Calculated properties

## CCaO<sub>3</sub> (space group Pnma, no. 62), -1.6% biaxial strain in the (001) plane
r2SCAN+D3(BJ) results
hole conductivity effective mass (directional harmonic mean): 2.730 m₀

## MnP-type NiSi (space group Pnma), +2.4% uniaxial strain along [001]
GGA-PBE results
calculated energy gap: 0.0 eV
expt.: unstrained NiSi (Pnma): band gap = 0 eV (a metal, no gap)